[PBE+D3(BJ)] Mo2 Nb1 S8 Ti1 (P3m1), ε_biax = -1% in the (0001) plane: unit-cell parameter a = 3.190 Å, c = 23.87 Å, ρ = 4.652 g/cc, mean nearest-neighbor separation = 2.413 Å, distance from sulfur to the closest atom in its first coordination shell = 2.393 Å, largest S–ligand distance in the first coordination shell = 2.444 Å
[GLLB-SC] SnGeS2 (R3m) (remark: doubtful): calculated E_gap = 0.6 eV
[LDA] rhombohedral graphite (C) (R-3m), started as R-3m (form 1): bulk modulus = 173 GPa; vs expt.: C (diamond, Fd-3m): bulk modulus 442 GPa
[LAK] 19H-carborundum (P3m1) (remark: doubtful: it includes the strain energy of another functional's geometry): formation energy from the elements = -0.3 eV per atom; vs expt.: SiC (phase not stated): formation enthalpy -66.2 kJ/mol (298 K)
[LDA] ZnSiN2 (zinc silicon nitride) (P-6m2): electronic DOS in a window of about ±0.2 eV centered on the Fermi energy = 0.263 states/eV per atom, mean magnitude of the group velocity on the Fermi surface = 5.338 10⁵ m/s, second-order elastic constant C11 = 255.8 GPa, second-order elastic constant C12 = 469.7 GPa, second-order elastic constant C13 = 11.29 GPa, second-order elastic constant C33 = 179.8 GPa
[PET-OMAD-S (machine-learned potential)] NbTaC2 (P4/mmm): second-order elastic constant C44 = 100.3 GPa, νH = 0.289, longitudinal acoustic velocity (polycrystalline average) = 6.525 km s⁻¹, polycrystalline shear wave velocity = 3.556 km s⁻¹, Debye temperature ΘD from the average sound velocity = 531.3 K
[PBEsol] ZrTiO4 (zirconium titanate) (Pnc2) (remark: without LO-TO splitting): highest Γ-point phonon frequency = 782 cm^-1; vs expt.: ZrTiO4 (alloy, Pbcn): highest zone-centre phonon 799 cm⁻¹ (Raman spectroscopy)
[PBEsol] Mo1 Re1 S2 Te2, two-dimensional structure, uniaxial strain εxx = +1.2%, x ∥ shortest lattice vector: electronic DOS in a window of about ±0.2 eV centered on the Fermi energy = 0.528 states/eV per atom, ΔE vs. the undeformed cell = 1.303 meV/atom, σ2D (uniaxial, tensile positive) = 1.076 N/m
[PBE] Mo1 S4 Zr1 (P-6m2) (remark: doubtful: it includes the strain energy of another functional's geometry): formation energy from the elements = -1.1 eV per atom
[PBE] Hg1 S1 Se1 Zn1 (P3m1): mean atomic volume = 25 A^3/atom
[HSE06+D3(BJ)] GeSnSe4, sheet: calculated E_gap = 0.9 eV
[r2SCAN] Ni1 Pt1 (R-3m): electronic DOS in a window of about ±0.2 eV centered on the Fermi energy = 0.635 states/eV per atom, mean magnitude of the group velocity on the Fermi surface = 5.427 10⁵ m/s, spin polarisation near the Fermi level = -44.10 %, highest spin magnetic moment among all atomic sites = 0.974 Bohr magnetons; vs expt.: Ni0.5Pt0.5 (alloy, Fm-3m): ordered moment 0.28 μB (for Ni, magnetic diffuse neutron scattering)
[LDA] Ir1 Ru1 (P4/mmm): electronic DOS in a window of about ±0.2 eV centered on the Fermi energy = 0.898 states/eV per atom, mean magnitude of the group velocity on the Fermi surface = 6.973 10⁵ m/s
[LDA] SnO, sheet: unit-cell parameter a = 3.731 Å, mean nearest-neighbor separation = 2.204 Å, thickness t measured between outermost atomic centres = 2.346 Å
[WC] sphalerite-type cadmium(II) telluride: mean atomic volume = 34 A^3/atom; vs expt.: volume 34.01 Å³/atom (diffraction)
[PBE+U] Gd2PtIn8 (P4/mmm): formation energy from the elements = -0.4 eV per atom
[PBEsol] Au3 Sb1 (Pmm2): electronic DOS in a window of about ±0.2 eV centered on the Fermi energy = 0.317 states/eV per atom, mean magnitude of the group velocity on the Fermi surface = 8.191 10⁵ m/s
[MACE-MPA-0 (machine-learned potential)] Al4 As1 P3 (I-42m), ε_biax = -0.5% in the (001) plane: ΔE vs. the undeformed cell = 0.387 meV/atom, half-trace of the in-plane stress tensor (compression negative) = -0.584 GPa
[PW91] GaB3As4 (R3m): electronic DOS in a window of about ±0.2 eV centered on the Fermi energy = 0.048 states/eV per atom
[PET-OMat-S (machine-learned potential)] Hf1 O8 V3 (Pm): bulk modulus = 52 GPa
[MACE-MPA-0 (machine-learned potential)] Hf1 N4 Si2 (Pm): mean atomic volume = 12 A^3/atom
[PBEsol] Co4 Ni5 Pd1 (P4/m): calculated E_gap = 0.0 eV
[PET-OMat-S (machine-learned potential)] corundum-type titanium sesquioxide (R-3c): mean atomic volume = 11 A^3/atom; vs expt.: volume 10.44 Å³/atom (diffraction)
[PBEsol] Br1 Co1 Fe1 P1, two-dimensional structure, lattice parameters set to MnFePBr values: electronic DOS in a window of about ±0.2 eV centered on the Fermi energy = 0.941 states/eV per atom, spin polarisation near the Fermi level = -22.24 %, highest spin magnetic moment among all atomic sites = 1.809 Bohr magnetons
[revTPSS] Hf1 Si4 Ti1 Zr2 (Pm), ε_biax = +2.4% in the (100) plane: electronic DOS in a window of about ±0.2 eV centered on the Fermi energy = 0.265 states/eV per atom
[SevenNet-0 (machine-learned potential)] GaSn (R-3m) (remark: doubtful: it relaxed to a cell whose proportions differ from the given one's by over 8%): energy per atom referenced to the Imm2 structure = 12.72 meV/atom
[HSE06] PbSc2ZrO6 (R32): calculated E_gap = 3.5 eV
[MACE-MPA-0+D3(BJ) (machine-learned potential)] K1 La1 O6 Sn2 (P4/mmm), initial space group P4/mmm: mean atomic volume = 14 A^3/atom
[HSE06@PBE] B5 In1 N3 P3 (Amm2): calculated E_gap = 1.0 eV
[PBEsol] Ga1 In1 Te2, two-dimensional structure (remark: doubtful): ionization potential (IP) = 5.4 eV
[PET-OMat-S+D3(BJ) (machine-learned potential)] HfSe2 (P42/nmc), at 1.5 GPa: mean atomic volume = 23 A^3/atom
[PBE+D3(BJ)] Mo1 S2 Se2 W1 (Pm), +1.5% [100] uniaxial strain: lowest zone-centre optic mode frequency (negative when imaginary) = 120.2 cm^-1, one-third of the trace of the high-frequency dielectric tensor = 13.39, directionally averaged long-wavelength refractive index = 3.659